PdS₆Br₂ [P-1, #2], ε_[001] = -0.5%, uniaxial
functional: SOGGA11-X
computed direct band gap: 4.027 eV

ordered Mg₀.₂₅Zn₀.₇₅S₀.₇₅Te₀.₂₅ [P3m1, #156]
functional: MS-B86bl
m_e*: 0.20 m0

Ag2HgGeSOTe2 [P1], +0.5% biaxial strain in the (001) plane
functional: r²SCAN
remark: doubtful: it relaxed to a cell whose proportions differ from the given one's by over 8%
cell volume per atom: 24.5 Å³ per atom

CaCu₂O₃ [Pmmn, #59], -0.5% (001) biaxial strain
functional: DFT-LDA
D(E) averaged from about 0.4 eV below to about 0.4 eV above E_F: 0.278 states/eV per atom

Ca3SiO [Imma], +0.5% uniaxial strain along [010]
functional: HSE
computed direct band gap: 0.594 eV
strain energy E_s: 0.165 meV atom⁻¹
uniaxial stress (+ tensile, − compressive): 0.598 GPa
experiment: unstrained Ca3SiO (Imma): band gap = 0.87 eV (powder, diffuse reflectance)

TaMnCu₆ [P4/mmm, #123]
functional: rVV10
remark: doubtful
MCA energy (positive for easy-axis anisotropy): 0.014 meV atom⁻¹
magnetocrystalline anisotropy constant K (K > 0 for an easy axis): 0.169 MJ/m³

VPt₂S₆ [P-3m1, #164]
functional: r2SCAN+D3(BJ)
total magnetic moment per atom: 0.12 μB per atom

K2SeCl2Br4 [I4/m]
functional: WC
computed energy band gap: 1.96 eV

Ba₂C₃ [Pnnm, #58]
functional: r²SCAN
E_form: -0.22 eV atom⁻¹

NbRhCoCu [F-43m, #216]
functional: RPA@PBEsol
remark: doubtful: it includes the strain energy of another functional's geometry
E_form: -0.17 eV atom⁻¹

SnSi3O8 [Cmmm]
functional: GGA-PBEsol
softest optical mode frequency at q = 0 (negative if unstable): 176.9 cm^-1
mean electronic dielectric constant ε_∞: 3.752
direction-averaged n(0): 1.937

Co₁₀NiPtAl₄ [Imm2, #44], ε_[100] = -1.5%, uniaxial
functional: GGA-PBEsol
D(E) averaged from about 0.4 eV below to about 0.4 eV above E_F: 1.207 states/eV per atom
DOS spin polarization near E_F: -61.79 %
highest spin magnetic moment among all atomic sites: 1.343 μB
strain energy E_s: 1.783 meV atom⁻¹
uniaxial stress (+ tensile, − compressive): -3.415 GPa

Sc2AgCu2 [I4/mmm]
functional: GGA-PBEsol
D(E) averaged from about 0.2 eV below to about 0.2 eV above E_F: 0.594 states/eV per atom
arithmetic mean of the Voigt and Reuss shear moduli: 38.54 GPa
modulus of elasticity (Hill average): 102.8 GPa
elastic stiffness constant C11: 135.9 GPa
elastic stiffness constant C12: 85.05 GPa
elastic stiffness constant C13: 90.03 GPa

ScZrTaO₆ [P4₂nm, #102]
functional: mBEEF
reciprocal of the direction-averaged inverse hole effective mass: 2.144 m0

Nb₈Cr [I4/mmm, #139]
functional: r²SCAN
cell volume per atom: 17.3 Å³ per atom

Ir2BC [P-6m2]
functional: HSEsol
computed energy band gap: 0.00 eV

La₂AlO₂ [I4/mmm, #139]
functional: GGA-PBEsol
computed energy band gap: 0.00 eV

ordered ZnS₀.₅Se₀.₅ [I-42d, #122]
functional: PET-OMat-S (machine-learned potential)
E_form: -0.76 eV atom⁻¹

ordered Sr₀.₅Ca₀.₅CrO₄ [I-4m2, #119]
functional: PET-OMAD-S (machine-learned potential)
remark: without LO-TO splitting
highest Γ-point phonon frequency: 924 cm^-1

BaCuNiF₆ [C2, #5]
functional: HSE
computed energy band gap: 4.43 eV

La₂PdCdSb₂O₂ [P-4m2, #115]
functional: MACE-MPA-0 (machine-learned potential)
elastic stiffness constant C44: 33.39 GPa
isotropic Poisson ratio (VRH): 0.315
speed of sound (longitudinal, polycrystalline): 3.880 km s⁻¹
transverse acoustic velocity v_T in polycrystalline form: 2.015 km s⁻¹
Debye temperature Θ_D from the average sound velocity: 240.6 K

Cu3AgGa2Al2Te8 [C2]
functional: r²SCAN
computed direct band gap: 0.482 eV

PdIn₂F₅ [P4/mmm, #123], -1% (001) biaxial strain
functional: PBEsol+DMFT
largest long-lived d-shell local moment in the paramagnetic state: 1.663 μB
largest instantaneous d-shell magnetic moment: 1.744 μB

NpSn₃ [P4/mmm, #123], +1.5% (100) biaxial strain
functional: MGGAC
D(E) averaged from about 0.4 eV below to about 0.4 eV above E_F: 0.495 states/eV per atom
highest spin magnetic moment among all atomic sites: 3.814 μB
experiment: unstrained NpSn3 (AuCu3 type, Pm-3m): ordered moment = 0.29 μB (for Np, from Mössbauer effect, not neutrons)